crystal	space group	case	measured	method	remark	calculated band gap [eV]
ordered TlBr₀.₈I₀.₂	C2/m	under biaxial strain of +3% in the (001) plane	-	HSE	-	2.7
ScNbO₄ (scandium niobate)	P4̄m2	-	ScNbO4 (monoclinic wolframite-type, P2/c): band gap 4.8 eV (powder, UV-vis diffuse reflectance)	GW (G0W0@HSE06)	-	3.5
ordered Cd₀.₂Zn₀.₈S₀.₄Se₀.₆	Imm2	under biaxial strain of -3% in the (100) plane	-	r²SCAN	-	1.8
Mg2SnSe4	I-42m	-	-	HSE	-	2.8
C₄H₁₀O	P1	-	-	HSE06+D3(BJ)	doubtful: the cell isn't fully relaxed	7.5
C₂₈H₁₈N₆	P1̄	-	-	DFT-LDA	-	0.2
ordered W₀.₅Mo₀.₅AsBr	P3m1	-	-	GW (G0W0@PBEsol)	-	0.8
Ga₆PAs₅	Cm	under biaxial strain of -3% in the (010) plane	-	HSE06@PBE	-	1.4
PbBi2O6	P-31m	-	band gap 1.92 eV (PbSb2O6 type)	HSE	-	1.2
molysite (ferric chloride)	R3̄	-	-	HSE	not the ground state	2.8
Zr₂CuAsP	P3m1	under 7.5 GPa	-	r2SCAN+SOC	-	0.0
BeCd₃TeSe₃	R3m	-	-	PBE0-1/3	-	3.0
CdGe₂Br₆	C2/m	-	-	Hartree-Fock	-	9.1
Ag2GeS2Te	Cmc21	on the lattice of Ag2SnS2Te	-	TPSSh	-	1.2
ordered Cu₂Zn₀.₅Cd₀.₅SnS₄	C2	(001) in-plane biaxial strain of +2%, no out-of-plane cell relaxation	-	GGA-PBEsol	-	0.0
FeAg₃	Pm3̄m	-	-	WC	not the ground state	0.0
NiPbH6	R-3m	-	-	HSE	-	3.1
MnTiF₆ (manganese hexafluorotitanate)	Fm3̄m	under biaxial strain of -1.5% in the (111) plane	-	TASK	-	2.2
NbPt₂SSe₅	P3m1	-	-	HSE	-	0.0
Pt7Pd	Fm-3m	-	-	TM	-	0.0
K₂NaSmCl₆	Fm3̄m	-	-	SCAN+rVV10	-	0.0
ordered AlTa₀.₅Nb₀.₅O₄	P1̄	-	-	r²SCAN	-	3.8
Ge2S3H2	R-3	at 4.5 GPa	-	HSE06+D3	-	3.1
BaMgAg₂Al	I4̄m2	-	-	HSE	-	0.0